Crystal & Space group & Case & Theory & Remark & Result & experiment \\
\hline
B8 aluminum arsenide & - & uniaxial [0001] strain of +2% & PBEsol & without LO-TO splitting & highest optical phonon frequency at Γ 345 cm-1 & unstrained AlAs (zinc blende, F-43m): highest zone-centre phonon 363 cm⁻¹ (Raman) \\
CaTi2O5 & C2 & - & Hartree-Fock & - & computed E$_{g}$ (direct) 13.28 eV & - \\